Calculated properties

crystal; symmetry; case; experimental value; functional; result
Ta2Cu; #123; -; -; PBE; bulk modulus K 163 GPa
InN; #216; +1.5% [110] uniaxial strain; -; PBE; lowest optical-branch frequency at the BZ center (negative for an imaginary mode) 427.4 cm^-1
CuInSSe; #160; -; CuInSSe (I-42d): band gap 1.25 eV (powder, diffuse reflectance); HSE06; theoretical smallest direct gap 0.322 eV
ordered Ga0.5Al0.5Sb0.25As0.75; #38; -; -; PET-MAD-S 1.6+D3(BJ) (machine-learned potential); volume per atom 24.0 Å³/atom